First-principles data

Compound	Symmetry	Case	Functional	Remark	Result	experiment
Ru2CoNiAl4	Immm, No. 71	-	HSE06	doubtful: it includes the strain energy of another functional's geometry	energy relative to the P4/mmm order with 100% unlike pairs 7.134 meV/atom	-
Ba3Mg2Cu2As4	P-3m1, No. 164	[11-20] axis strained uniaxially by +2%	B1WC	doubtful: the step to a band edge, which was taken from another method's bands, may not hold here	calculated band gap 1.03 eV	-
Sr2Au3AlGe4	P-4m2, No. 115	-	WC	-	density of states within about 0.2 eV of the Fermi level 0.307 states/eV per atom	-
Nb4B2TiSe	P-6m2	-	RPA@r²SCAN	-	formation energy -0.50 eV/atom	-
Cs2Sb2TeSe3	P1, No. 1	-	PBEsol	doubtful	hole mass (harmonic mean over directions) 1.985 m_e	-
MoCo3Si5	P3m1, No. 156	-	PET-OMat-S (machine-learned potential)	-	lowest optical phonon at the zone centre (negative if imaginary) 107.0 cm⁻¹	-
Mn2Co3Zn	P-3m1, No. 164	-	BEEF-vdW	-	volume 11.7 Å³/atom	-
Ag4SnSb	P4mm, No. 99	-	SevenNet-l3i5 (machine-learned potential)	-	lowest optical phonon at the zone centre (negative if imaginary) 35.03 cm⁻¹	-
C4H4As8	P21/c, No. 14	under 4 GPa	TM	-	calculated band gap 0.00 eV	-
V3Mn4Ge	R-3m, No. 166	-	PBEsol	-	density of states within about 0.2 eV of the Fermi level 0.538 states/eV per atom; spin polarisation near the Fermi level -58.18 %; largest spin moment on one atom 0.586 μB	-
YLu2TaO7	Cmcm, No. 63	(001) in-plane biaxial strain of +0.75%	PBEsol	-	volume 12.8 Å³/atom	-
ordered Mg0.25Zn0.75Co	P4/mmm, No. 123	-	PBEsol	doubtful: it relaxed to a cell whose proportions differ from the given one's by over 8%	density of states within about 0.2 eV of the Fermi level 1.523 states/eV per atom; spin polarisation near the Fermi level -78.20 %; largest spin moment on one atom 1.140 μB	-
Rh4Zn3Sn	I4/mmm	-	LDA	-	volume 13.5 Å³/atom	-
Sc2PtAl4Pb2	I4/mmm	-	r2SCAN	-	density of states within about 0.2 eV of the Fermi level 0.361 states/eV per atom	-
Mn3Pt4Ni4	Immm, No. 71	(001) in-plane biaxial strain of -0.75%	r2SCAN	not the ground state	magnetic moment 1.37 μB/atom	-
Mg2Cu3SbO6	R-3c, No. 167	-	MACE-MPA-0+D3(BJ) (machine-learned potential)	-	shear modulus (Hill average) 42.99 GPa; Young's modulus (Hill average) 113.6 GPa; elastic constant C11 154.9 GPa; elastic constant C12 46.41 GPa; elastic constant C13 67.23 GPa; elastic constant C33 361.2 GPa	-
CuFe3PtNi	Pm, No. 6	-	PBEsol	-	magnetic moment 1.46 μB/atom	-
C11H15CuCl2N2O2	P1, No. 1	-	HSE06+D3(BJ)	-	calculated band gap 1.50 eV	-
Zn3Pb5S8	Pm	-	HSE06	-	mean distance from the Pb site to its 4 nearest neighbours 2.893 Å	-
CrAsSiO	Pmmn, No. 59	+−+− spin arrangement	PBEsol+SOC	-	calculated band gap 0.00 eV	-
Sc3InGaN5	Imm2	-4.5% biaxial strain in the (001) plane	r2SCAN	-	calculated band gap 0.95 eV	-
Cu2GaTiS4	I-4, No. 82	-	MACE-MPA-0 (machine-learned potential)	-	bulk modulus 72 GPa	-
orthorhombic inverse perovskite Ca3SiO	Pnma, No. 62	(010) in-plane biaxial strain of +1%	PBEsol	-	volume 20.6 Å³/atom	unstrained Ca3SiO (Pnma): volume = 20.98 Å³/atom (diffraction)
PS	P-3m1, No. 164	-	HSE06+D3(BJ)	-	calculated band gap 0.66 eV	-